Calculations on a (110)-oriented film of LaAu₂ intermetallic (~8 Å thick, outermost Au replaced by Pt) with BEEF-vdW yield a mean density of states in a window of roughly ±0.2 eV centred on E_F of 0.587 states/eV per atom.
Calculations on RaPo (001) [No. 225] (14.6 Å thick film) with r²SCAN yield an electron affinity of 2.22 eV.
Calculations on neutral Vac_{Nb} in Cu₃NbS₃Se [No. 160] (calculated in a cell of 32 atoms) with AM05 yield a net spin magnetic moment per cell of 1 μB and a maximum local spin moment of 0.106 μB.
Calculations on the (101̄0) facet of titanium indium nitride (Ti₆In₂N) [No. 164] (10.2 Å thick film) with HSE06 yield a mean density of states in a window of roughly ±0.2 eV centred on E_F of 0.776 states/eV per atom.
Calculations on Lu_{In} in rh-In₂O₃ (1 out of 12) with MACE-MPA-0 (machine-learned potential) yield a ΔE_sub of -5.14 eV.
With HSE06, we obtain for neutral Ag_{As} (site 2 of 2) in barium silver arsenide (Ba₈AgAs₅) [No. 82] (28-atom cell, chemical potentials of the pure elements) (remark: doubtful: it includes the strain energy of another functional's geometry) an energy of formation of 3.14 eV.
Calculations on the (100) surface of TlSe-type InGaTe2 [I4/mcm] (4.1 Å film) with HSE06 (remark: doubtful: it includes the strain energy of another functional's geometry) yield a surface formation energy of 0.19 J/m².
When CdZn3Se4 (alloy, F-43m) is measured, the band gap is 2.46 eV (film, 15 K, photoluminescence). Calculations on P_{Se} (next to 4 Zn) in cadmium zinc selenide (CdZn₃Se₄) [No. 115] (1 out of 16) with vdW-DF2 yield a theoretical largest energy gap near the Fermi level of 0.745 eV and a theoretical electronic gap between occupied and empty levels of 0.000 eV.
Calculations on neutral Vac_{Al} (next to 1 As and 3 Sb) in In₄Al₃As₄Sb₃ [No. 160] (calculated in a cell of 42 atoms) with r²SCAN+D3(BJ)-ATM (remark: doubtful) yield a net spin magnetic moment per cell of 0.114 μB and a maximum local spin moment of 0.197 μB.
Calculations on S substituting for N (site 2 of 3) in Ca2MoN3 [P-1] (1 in 18) with HSE06 yield a theoretical electronic gap between occupied and empty levels of 0.000 eV.
With PBEsol, we obtain for the (100) surface of LuFe2Si2 [I4/mmm] (5.8 Å film) a mean density of states in a window of roughly ±0.2 eV centred on E_F of 1.173 states/eV per atom, a spin polarization near the Fermi level of -45.26 % and a maximum local spin moment of 1.370 μB.
With LDA, we obtain for zirconium nickel phosphide (ZrNi₄P₂) [No. 136] (remark: doubtful: it includes the strain energy of another functional's geometry) a heat of formation of -0.90 eV/atom.
Calculations on W_{Nb} in Nb₃Rh intermetallic [No. 223] (16.7% W-doped) with r²SCAN+SOC yield a mean density of states in a window of roughly ±0.4 eV centred on E_F of 0.894 states/eV per atom.
With LDA, we obtain for a neutral Cl vacancy (1-fold site) in TlZnCl3 [C2/m] (30-atom cell, from the pure elements) (remark: doubtful: it includes the strain energy of another functional's geometry) an energy of formation of 3.78 eV.
Calculations on Cd_{Ga} (4-fold site) in magnesium zinc gallium oxide (MgZnGa₄O₈) [No. 160] (1 out of 16) with r²SCAN+D3(BJ)-ATM yield a net spin magnetic moment per cell of 1 μB and a maximum local spin moment of 0.060 μB.
With HSE06, we obtain for neutral Vac_{Ag} in Co₂AuAgSn₄ intermetallic [No. 10] (calculated in a cell of 32 atoms) a mean density of states in a window of roughly ±0.4 eV centred on E_F of 0.450 states/eV per atom.